Simulation summary

formula & symmetry & system & functional & remark & result & experiment \\
\hline
ScY2Zn8In & Pmm2 & - & vdW-DF-C09 & - & enthalpy of formation -0.34 eV per atom & - \\
rocksalt SnP & - & uniaxial [001] strain of +4.5%, laterally clamped & PBE & - & density of states N(E) averaged over approximately E_F ± 0.2 eV 0.355 states/eV per atom; mean Fermi velocity ⟨v_F⟩ 12.53 10⁵ m/s; strain energy 17.55 meV atom⁻¹; σ (uniaxial, tension positive) 5.421 GPa & - \\
ordered Hf₁.₅Ti₁.₅C₂ & P3m1, no. 156 & - & r²SCAN+rVV10 & doubtful: it includes the strain energy of another functional's geometry & enthalpy of formation -0.86 eV per atom & - \\
W3Mn3B4 & Amm2 & +3% uniaxial strain along [001] & LAK & - & density of states N(E) averaged over approximately E_F ± 0.2 eV 0.300 states/eV per atom; spin polarization ratio near the Fermi energy 35.54 %; highest spin magnetic moment among all atomic sites 2.792 μ_B & - \\
SrMn₂O₄ & C2/c, no. 15 & +1% uniaxial strain parallel to [100] & PBE & - & magnetic moment 0.00 μB per atom & - \\
ordered Hg₀.₅Zn₀.₅S₀.₈₇₅Se₀.₁₂₅ & P3m1, no. 156 & - & PBE & - & cell length a 4.049 Å; unit cell dimension c 26.86 Å; ρ 5.953 g cm⁻³; mean distance to the closest neighbouring atom 2.452 Å; shortest Zn–neighbor distance in the first coordination shell 2.344 Å; longest Zn bond length in the first coordination shell 2.485 Å & - \\
ZrSnO₄ & Cmmm, no. 65 & biaxially strained by -3% in the (010) plane & MACE-MPA-0 (machine-learned potential) & - & strain energy 38.92 meV atom⁻¹; avg. in-plane stress (+ = tension) -16.85 GPa & - \\
chalcopyrite CuInS₂ & I4̄2d, no. 122 & - & rSCAN & - & calculated smallest valence-to-conduction band gap at the same k-point 0.218 eV & band gap = 1.55 eV (chalcopyrite) \\
ordered Ge₀.₈₇₅Si₀.₁₂₅ & R3, no. 146 & - & PBEsol & doubtful: it includes the strain energy of another functional's geometry & enthalpy of formation 0.12 eV per atom & - \\
cubic CsPbBr₃ & - & biaxially strained by +0.75% in the (001) plane & AM05 & - & m_e* 0.21 m0 & - \\
CuSn4AuBi4 & C2 & +2.4% biaxial strain in the (001) plane & PBE & - & density of states N(E) averaged over approximately E_F ± 0.2 eV 0.555 states/eV per atom; strain energy 6.947 meV atom⁻¹; avg. in-plane stress (+ = tension) 1.531 GPa & - \\
RuSe₂ & Pa3̄, no. 205 & - & PET-OMAD-S (machine-learned potential) & without LO-TO splitting & ω_max(Γ) 271 cm-1 & - \\
ordered HgSe₀.₄Te₀.₆ & Cm, no. 8 & - & PET-OMAD-S (machine-learned potential) & - & enthalpy of formation -0.16 eV per atom & - \\
MnIn₂TiO₆ & P6̄m2, no. 187 & uniaxial [112̄0] strain of -3%, laterally clamped & LDA & - & highest spin magnetic moment among all atomic sites 3.031 μ_B; σ (uniaxial, tension positive) -9.782 GPa & - \\
CoCuAl & Pm & at 2.5 GPa & LDA & - & density of states N(E) averaged over approximately E_F ± 0.4 eV 0.844 states/eV per atom; spin polarization ratio near the Fermi energy -25.90 %; highest spin magnetic moment among all atomic sites 0.695 μ_B & - \\
CsCl-type AlNi & - & - & PBE & - & volume 12.1 Å³/atom & volume = 11.96 Å³/atom (diffraction) \\